At the r2SCAN+D4 level, MgZnO2 in R-3m shows a calculated smallest direct gap of 3.417 eV. In the lab, MgZnO2 (alloy, P63mc) shows a band gap of 4.5 eV (film). According to GFN1-xTB (tight binding), trigonal SnSi5C6 in P3m1, No. 156 (uniaxially strained by +3% along [11-20], zero transverse strain) has a calculated smallest direct gap of 2.536 eV.